Simulation summary

| Crystal | Symmetry | Theory | V/N [Å³ per atom] | experiment |
|---|---|---|---|---|
| gallium(II) sulfide (GaS) | R3m | PBE+D3(BJ) | 21.7 | GaS (P63/mmc): volume 21.57 Å³/atom (diffraction) |